Calculated properties

ordered Ge0.5Si2Sn0.5C2 (space group R3m), biaxially strained by +1.6% in the (0001) plane | PBE | density of states N(E) averaged over approximately EF ± 0.2 eV 0.115 states/eV per atom | average in-plane normal stress (+ tensile, − compressive) 4.405 GPa
α-Si3N4 (space group P31c), -1.5% biaxial strain in the (0001) plane | PET-OMAD-S (machine-learned potential) | volume 10.3 Å^3/atom [measured: unstrained Si3N4 (P31c): volume 10.49 Å³/atom (diffraction)]
ordered Hf0.5Zr0.5N (space group P4mm), +2% biaxial (001) strain at constant perpendicular cell length | PBEsol (remark: doubtful) | density of states N(E) averaged over approximately EF ± 0.4 eV 0.320 states/eV per atom | strain energy Es 18.96 meV/atom
EuPd2Ge2 (space group P4/nmm), at 12 GPa | PBE (remark: doubtful) | density of states N(E) averaged over approximately EF ± 0.2 eV 0.976 states/eV per atom | spin polarization near the Fermi level 54.36 %
V2CO (space group R-3m) | PET-OMat-S (machine-learned potential) | volume 10.0 Å^3/atom
YScV2Si4S4 (space group I4mm), +0.8% biaxial strain in the (001) plane | LDA | density of states N(E) averaged over approximately EF ± 0.4 eV 0.469 states/eV per atom
In2AlAs3 (space group I-4m2) | PET-OMat-S (machine-learned potential) | minimum optical phonon frequency ω_min at the Γ point (imaginary modes negative) 52.88 cm^-1
GdFeO3-type CsEuBr3 | PBE+U | maximum site-projected spin moment 6.740 μB
CsLaSn2S6 (space group P4/mmm) | PBEsol | calculated Eg 0.00 eV
schuetteite (Hg3SO6) (space group P3_121) | rev-vdW-DF2 | volume 14.9 Å^3/atom [measured: Hg3SO6 (P31): volume 14.37 Å³/atom (diffraction)]
WNb2Mo3Co7 (space group R3m) | r2SCAN (remark: doubtful) | volume 13.2 Å^3/atom
β1-NiZn, biaxially strained by +2% in the (001) plane | WC | density of states N(E) averaged over approximately EF ± 0.2 eV 0.348 states/eV per atom | average Fermi velocity 6.560 10⁵ m/s
CuBr (space group P6_3mc), in the CuCl lattice | MS2 | calculated minimum direct band gap 1.015 eV [measured: unstrained CuBr (cubic, F-43m): band gap 2.94 eV (300 K, direct)]
NiAgCu2 (space group I-4m2), uniaxially strained by -2.4% along [110] | EAM (force field) | strain energy Es 1.927 meV/atom | uniaxial normal stress (compression negative) -2.168 GPa
ordered Hg0.5Zn0.5S (space group Cm), biaxially strained by +1.6% in the (001) plane | GLLB-SC | electron effective mass 0.12 m₀
InBPAs (space group P222_1) | PBEsol | calculated Eg 0.00 eV
MgHfTiO5 (space group Amm2) | SevenNet-0 (machine-learned potential) (remark: without LO-TO splitting) | maximum zone-center phonon frequency (no LO-TO splitting) 723 cm^-1
VAu4 (space group I4/m), biaxially strained by -1.2% in the (110) plane | PBEsol | magnetic moment 0.38 μB per atom [measured: unstrained VAu4 (I4/m): saturation moment per atom 0.2013 μB (pulsed-field magnetization)]
Sn2LaTaO6 (space group C2/m) | PBEsol | average of the 4 shortest interatomic distances from the Sn site 2.327 Å
La2YAlO6 (space group P4/mmm), at 5 GPa | PET-OMat-S (machine-learned potential) | volume 13.2 Å^3/atom
CdZnAsI (space group R3m) | PBEsol+D3 (remark: without LO-TO splitting) | maximum zone-center phonon frequency (no LO-TO splitting) 259 cm^-1
In2O3 (space group P-3m1) | PBEsol | relative energy E_rel (reference: Ia-3 structure) 157.1 meV/atom
Zr2PbO3 (space group P-6m2) | r2SCAN | density of states N(E) averaged over approximately EF ± 0.2 eV 0.540 states/eV per atom
WSSe (space group P3m1), biaxially strained by +2.4% in the (0001) plane | HSE06@PBE | calculated minimum direct band gap 1.422 eV [measured: WSSe (alloy, P63/mmc): optical gap 1.77 eV (1 layer, micro-photoluminescence peak)]